When SrMoO4 (I41/a) is measured, the density is 4.662 g/cm³ (298 K). Within HSE06, scheelite-type SrMoO4 in I41/a is found to have a computed direct band gap of 5.41 eV, a mass density of 4.64 g/cm3 and a formation energy ΔE<sub>cp</sub> relative to the most competing phases of -267 meV atom⁻¹. The (001) surface of SrNi2P2 in Immm (no spin) was studied in r2SCAN, where its WF equals 1.57 eV. Within MPB, on r2SCAN with the gap of HSE06, SnSrTeO<sub>6</sub> in No. 149 is found to have a minimum wavelength for anomalous GVD in a waveguide of 635 nm. LaYO<sub>4</sub> in No. 8 was studied in r2SCAN, where its lattice thermal conductivity along the a axis at 600 K from the Boltzmann transport equation with r2SCAN equals 4.42 W/m-K, its phonon thermal conductivity along b at 600 K from r²SCAN Boltzmann transport calculations equals 4.36 W/m-K, its lattice thermal conductivity along the c axis at 600 K (BTE, r2SCAN) equals 3.38 W/m-K, its phonon MFP at 50% of cumulative κ<sub>L</sub> at 600 K from the Boltzmann transport equation with r2SCAN equals 14.1 nm, its lattice contribution to the thermal conductivity at 600 K (directional average, single isotope per element, r2SCAN + BTE) equals 4.07 W/m-K and its 4ph scattering rate Γ<sub>4ph</sub> normalised by the total rate for heat-carrying modes at 600 K (BTE with r2SCAN force constants) equals 9.2 %. Within Meep, on r2SCAN+rVV10, BiMg<sub>3</sub>Li<sub>4</sub> in No. 229 is found to have a contrast for dense lines and spaces on the mask of 95.2 % and a two-pitch best-focus delta of the mask of 20.5 nm. Sr<sub>3</sub>RhC<sub>3</sub>N<sub>3</sub> in No. 176 was studied in AMSET without the carriers' screening of phonons (r2SCAN's bands fitted to HSE06's, with spin-orbit coupling), where its AMSET hole drift mobility at T = 600 K equals 0.0 cm²/(V s), its maximum p-type power factor at 600 K from AMSET equals 2.4 μW/(cm K²), its AMSET thermopower at 600 K for 10¹⁹ cm⁻³ hole doping equals 608 μV K⁻¹, its maximum p-type thermoelectric figure of merit at 600 K (assumed κ<sub>L</sub>) equals 0.14, its AMSET-calculated p-type mobility at 600 K along the axis with the second-highest mobility equals 0.0 cm²/(V s) and its 1/τ<sub>POP</sub> (holes, pure crystal, 600 K) equals 885.2 per ps. Co(SO4)F in P-1 was studied in HSE06, where its computed direct band gap equals 2.82 eV. Measurements on MgSiO3 (phase not stated) find a formation enthalpy of -370.2 kcal/mol (298 K). high-temperature clinoenstatite (magnesium metasilicate) was studied in r2SCAN, where its ΔH<sub>f</sub> equals -3.07 eV atom⁻¹. Within anisotropic Eliashberg theory in r2SCAN, Zn<sub>2</sub>Zr<sub>4</sub>O in No. 12 is found to have a T<sub>c</sub> (anisotropic Eliashberg, r2SCAN, any SOC correction included) of 6.6 K. Within r2SCAN+U, FeNi<sub>2</sub>SbO<sub>6</sub> in No. 146 is found to have a net spin moment of 0.10 Bohr magnetons per atom. SnGeSe<sub>2</sub> in No. 26 was studied in AMSET without the carriers' screening of phonons (r2SCAN's bands fitted to HSE06's, with spin-orbit coupling), where its AMSET hole drift mobility at T = 600 K equals 17 cm²/(V s), its maximum p-type power factor at 600 K from AMSET equals 10.8 μW/(cm K²), its AMSET thermopower at 600 K for 10¹⁹ cm⁻³ hole doping equals 388 μV K⁻¹, its maximum p-type thermoelectric figure of merit at 600 K (assumed κ<sub>L</sub>) equals 0.44, its AMSET-calculated p-type mobility at 600 K along the axis with the second-highest mobility equals 18 cm²/(V s) and its 1/τ<sub>POP</sub> (holes, pure crystal, 600 K) equals 148.1 per ps. Within PBEsol, with HSE06's band energies, β-gallium(III) selenide is found to have a hole transport lifetime τ<sub>tr</sub> of 16 fs, a full-matrix-element hole mobility along the axis where it is largest of 98 cm²/(V s), a thermopower magnitude at a hole density of 10¹⁸ cm⁻³ from the same model of 440 μV K⁻¹, a hole density-of-states effective mass (HSE06 bands) of 0.80 mₑ, an electron mobility weighted by the density-of-states effective mass to the power 3/2 of 36 cm²/(V s) and a weighted hole mobility μ(m*<sub>DOS</sub>/m<sub>e</sub>)^(3/2) of 36 cm²/(V s). Within r2SCAN, of the electrons alone, at long wavelengths, GeSiSe<sub>3</sub> in No. 12 is found to have a refractive index anisotropy (Δn) of 0.362 and a n of 2.683. Within r2SCAN+U, CuCrSbO6 in P42nm is found to have a net spin moment of 0.00 Bohr magnetons per atom. Within r2SCAN, the (100) surface of Y5Ag2Bi in I4/mcm is found to have a specific surface energy of 1.04 J m-2. Within HSE06, on the structure from r2SCAN+U, Sn<sub>2</sub>Ni<sub>5</sub>Li<sub>5</sub>O<sub>12</sub> in No. 5 is found to have an ε<sub>inf</sub> of 4.59. Within HSE06, Cr<sub>3</sub>InMn<sub>2</sub>Se<sub>8</sub> in No. 166 is found to have a net spin moment of 1.36 Bohr magnetons per atom. Within r2SCANh, Ag<sub>3</sub>CsSe<sub>2</sub> in No. 12 is found to have a ΔH<sub>f</sub> of -0.58 eV atom⁻¹. Within r2SCAN+rVV10, the (11-2) surface of WCl4 in C2/m is found to have a specific surface energy of 0.25 J m-2. Experiment gives Y1.5In0.5O3 (alloy, Ia-3) a band gap of 4.7 eV (film, UV-vis transmission). Y3InO6 in R-3 was studied in HSEsol, where its computed bandgap energy equals 5.23 eV. Within r2SCAN with the gap of HSE06, with independent particles, CdMgSi<sub>2</sub>As<sub>4</sub> in No. 82 is found to have a film extinction coefficient at 193 nm of 2.47, an index of refraction of the film at 193 nm of 1.65 and a thickness needed to block 193 nm light to OD 3 of 43 nm. As measured, BeO (bromellite, P63mc) has a thermal conductivity of 370 W/(m K) (in the basal plane). As measured, BeO (wurtzite, P63mc) has a thermal conductivity of 250 W/(m K) (ceramic). Within HSE06, BeO (beryllium oxide) in No. 216 is found to have a κ<sub>L</sub> along a at 300 K (HSE06, BTE) of 468.40 W/m-K, a κ<sub>L</sub> along b at 300 K (BTE, HSE06) of 468.40 W/m-K, a lattice thermal cond. κ<sub>latt</sub> ∥ c (T = 300 K, HSE06, Boltzmann eq.) of 468.40 W/m-K, a HSE06 BTE mean free path Λ<sub>50</sub> at 50% thermal conductivity accumulation at 300 K of 115.0 nm, an isotopically pure mean κ<sub>L</sub> at 300 K (HSE06, BTE) of 478.41 W/m-K and a HSE06-BTE ratio of four-phonon to total scattering for heat-conducting modes at T = 300 K of 5.0 %. SnGeTe2 in Pm was studied in Boltzmann equation in r2SCAN+rVV10, where its fractional contribution of intermode tunnelling to κ<sub>ph</sub> at T = 300 K from the phonon Boltzmann equation in r2SCAN equals 3.65 %, its max-to-min anisotropy ratio of the phonon thermal conductivity at 300 K from r²SCAN BTE calculations equals 1.41, its lattice thermal conductivity along the least conductive direction at 300 K (BTE, r2SCAN) equals 2.08 W/m-K, its average frequency-normalised phonon linewidth at 300 K (Boltzmann transport, r2SCAN) equals 2.44 % and its direction-averaged lattice thermal conductivity κ<sub>L</sub> at 300 K from dispersion-corrected r2SCAN equals 2.44 W/m-K. Nb<sub>3</sub>InO<sub>9</sub> in No. 4 was studied in HSE06, where its computed direct band gap equals 4.42 eV.